Simulation summary

CdZn4O5 (space group I-4), phosphorus-for-oxygen substitution (next to 1 Cd and 3 Zn), 1 in 15 by r2SCAN meta-GGA → theoretical largest spacing between adjacent energy levels near the Fermi level 0.246 eV, theoretical electronic gap between occupied and empty levels 0.246 eV
Si2CN4 (space group Pc), tellurium-for-nitrogen substitution (3-fold site), 1 in 16 by mBJ → theoretical largest spacing between adjacent energy levels near the Fermi level 2.430 eV, theoretical electronic gap between occupied and empty levels 2.430 eV
cubic Hf3N4 (space group I-43d), As substituting for N, 1 in 16 by r2SCAN meta-GGA → theoretical largest spacing between adjacent energy levels near the Fermi level 1.432 eV, theoretical electronic gap between occupied and empty levels 1.432 eV [experiment: undoped Hf3N4 (I-43d): band gap = 2.05 eV (soft X-ray absorption and emission spectroscopy)]
HfSSe, neutral missing hafnium atom (next to 2 S and 4 Se) in a sheet, 36-atom cell by HISS+SOC → theoretical largest spacing between adjacent energy levels near the Fermi level 2.045 eV, theoretical electronic gap between occupied and empty levels 2.045 eV
3R-CuCNS, rhenium-for-copper substitution, 1 in 8 by SCAN0 → theoretical largest spacing between adjacent energy levels near the Fermi level 2.490 eV, theoretical electronic gap between occupied and empty levels 2.490 eV [experiment: CuCNS (β, R3m): optical gap = 3.6 eV (p-type, absorption edge at 345 nm, diffuse reflectance)]
Al2TaNbO8 (space group Cm), neutral O vacancy (site 7 of 8), 36-atom cell by HSE06 hybrid DFT → theoretical largest spacing between adjacent energy levels near the Fermi level 3.385 eV, theoretical electronic gap between occupied and empty levels 1.819 eV
S (space group P3221), substitutional cadmium (site 1 of 2), 11.1% Cd by GW (G0W0 from PBEsol) → theoretical largest spacing between adjacent energy levels near the Fermi level 1.786 eV, theoretical electronic gap between occupied and empty levels 1.786 eV [experiment: undoped S (orthorhombic, Fddd): band gap = 2.6 eV]
Na3WO3F3 (space group R3) by DFT (PBEsol) → theoretical largest spacing between adjacent energy levels near the Fermi level 4.462 eV, theoretical electronic gap between occupied and empty levels 4.462 eV
CdZnTe2 (space group P3m1), mercury-for-zinc substitution, 1 in 9 by DFT-LDA → theoretical largest spacing between adjacent energy levels near the Fermi level 0.420 eV, theoretical electronic gap between occupied and empty levels 0.420 eV
Cd5Zn3Se6Te2 (space group R3m), magnesium-for-zinc substitution (site 1 of 3), 1 in 9 by HISS → theoretical largest spacing between adjacent energy levels near the Fermi level 0.940 eV, theoretical electronic gap between occupied and empty levels 0.940 eV
Cs6Cd6SCl11Br6 (space group C2/m) by r2SCAN meta-GGA (remark: doubtful) → theoretical largest spacing between adjacent energy levels near the Fermi level 0.993 eV, theoretical electronic gap between occupied and empty levels 0.993 eV
Hf3TiO8 (space group Pm), niobium-for-hafnium substitution (site 3 of 3), 1 in 12 by PBE0 (remark: doubtful) → theoretical largest spacing between adjacent energy levels near the Fermi level 2.570 eV
Li2MgBr4 (space group Cmmm), gold-for-magnesium substitution, 1 in 8 by DD-RSH-CAM → theoretical largest spacing between adjacent energy levels near the Fermi level 3.110 eV, theoretical electronic gap between occupied and empty levels 2.845 eV, net spin magnetic moment per cell 1 μB, maximum site-projected spin moment 0.446 μB
beta′-MoO3 (space group P21/c) by DD-RSH-CAM → theoretical largest spacing between adjacent energy levels near the Fermi level 3.565 eV, theoretical electronic gap between occupied and empty levels 3.565 eV [experiment: MoO3 (orthorhombic alpha-MoO3, Pnma): band gap = 3.2 eV]
KAt (space group Fm-3m), neutral missing astatine atom, 32-atom cell by DFT (PBEsol) (remark: doubtful: the moment doesn't fit the electron count, so bands are partly filled on this k-mesh) → theoretical largest spacing between adjacent energy levels near the Fermi level 2.585 eV, theoretical electronic gap between occupied and empty levels 0.000 eV
HgZn2S2Se (space group R3m), phosphorus-for-sulfur substitution (next to 4 Zn), 1 in 8 by r2SCAN+rVV10 (remark: doubtful: the moment doesn't fit the electron count, so bands are partly filled on this k-mesh) → theoretical largest spacing between adjacent energy levels near the Fermi level 0.694 eV, theoretical electronic gap between occupied and empty levels 0.000 eV